According to SevenNet-0 (machine-learned potential), antifluorite Rb₂Se has a V/N of 45 Å³/atom. Experiment gives it a volume of 42.97 Å³/atom (diffraction).
According to DFT-r2SCAN, C (Fd3̄m) (under 9 GPa pressure) has a V/N of 6 Å³/atom. Measurements on C (Fd-3m) at ambient pressure find a volume of 5.67 Å³/atom (313 K, diffraction).